{"compound": "AgV5O8", "space_group": "Pmna", "method": "PBE+U", "volume [Å³ per atom]": 11.9}
{"compound": "Pb4BeS4Se", "space_group": "Cm", "method": "DFT-PBE", "volume [Å³ per atom]": 27.2}
{"compound": "LaLuO3", "space_group": "P3m1", "method": "DFT (r2SCAN)", "volume [Å³ per atom]": 14.6}
{"compound": "K3SbFe2O6", "space_group": "C2/m", "method": "PBE+U", "volume [Å³ per atom]": 14.0}
{"compound": "Cd2InVO6", "space_group": "C2/m", "system": "+1% uniaxial strain along [001]", "method": "MACE-MPA-0 (machine-learned potential)", "volume [Å³ per atom]": 12.2}
{"compound": "Y2AlSi2", "space_group": "Immm", "system": "-0.75% biaxial strain in the (001) plane", "method": "PET-OMat-S (machine-learned potential)", "volume [Å³ per atom]": 20.2, "expt.": "unstrained Y2AlSi2 (Immm): volume 20.17 Å³/atom (diffraction)"}
{"compound": "CSi3O8", "space_group": "Fmm2", "method": "MACE-MPA-0 (machine-learned potential)", "volume [Å³ per atom]": 15.7}
{"compound": "Ge2Ga2S5", "space_group": "P-3m1", "method": "rev-vdW-DF2", "volume [Å³ per atom]": 19.3}